DFT results

WReS3Se, sheet
functional: r2SCAN
remark: doubtful
work function φ: 4.15 eV

rhombohedral ordered CdS$_{0.5}$Se$_{0.5}$ (R-3m, rhombohedral)
functional: PBEsol
formation energy from the elements: -0.50 eV atom⁻¹

GeSc2Se2Te2 (R3m), at 1 GPa
functional: PBE+D3(BJ)
ΔV/V: -3.452 %

monoclinic NaLiV$_2$Se$_4$ (P2/m, monoclinic)
functional: PW91
magnetization M: 0.50 μ_B/atom

tetragonal BiOCl (P4/nmm), at 6 GPa
functional: LDA
V/N: 16.5 A^3/atom
observed: BiOCl (P4/nmm) at ambient pressure: volume 18.49 Å³/atom (293 K, diffraction)

antifluorite magnesium plumbide
functional: PBE
lowest optical phonon frequency at Γ (imaginary shown as negative): 164.2 cm^-1

Pt2Pd2GeSi3 (Pm)
functional: CHGNet 0.3.0 (machine-learned potential)
V/N: 15.7 A^3/atom

YBaCuRuO5 (P4mm)
functional: PBEsol
remark: doubtful
highest spin magnetic moment among all atomic sites: 0.271 μ_B